Simulation summary

Within rev-vdW-DF2, GaIn2B3N6 (space group P-6) is found to have a volume of 13.3 Å³/atom.
Measurements on Te (P3121) find a volume of 33.77 Å³/atom (diffraction). trigonal tellurium (space group P3_121) was studied in PET-MAD-S 1.6 (machine-learned potential) (remark: doubtful: it relaxed to a cell whose proportions differ from the given one's by over 8%), where its volume equals 36.5 Å³/atom.
Within PET-OMat-S+D3(BJ) (machine-learned potential), Ga2TeSe (space group P-6m2) is found to have a volume of 27.2 Å³/atom.
Al5GaP6 (space group Pmm2) was studied in RPBE, where its volume equals 21.4 Å³/atom.
Within MACE-MPA-0 (machine-learned potential), NbTa5C3 (space group Cm) is found to have a volume of 13.9 Å³/atom.
YLaTe6 (space group Amm2) was studied in LDA, where its volume equals 30.0 Å³/atom.
Sc3YO6 (space group R3) was studied in MACE-MPA-0+D3(BJ) (machine-learned potential), where its volume equals 12.4 Å³/atom.
Within LDA, Zr5SiSb3 (space group P6_3/mcm) is found to have a volume of 19.9 Å³/atom.
MgGe2ZnO4 (space group Cmmm) was studied in MACE-MPA-0 (machine-learned potential), where its volume equals 12.4 Å³/atom.
Ga3InAs3Sb (space group Cm) was studied in GGA-PBEsol, where its volume equals 25.4 Å³/atom.
Y2PS (space group P4/mmm) was studied in AM05, where its volume equals 21.2 Å³/atom.
CrTi2N3 (space group Immm) was studied in PET-OMat-S (machine-learned potential), where its volume equals 9.3 Å³/atom.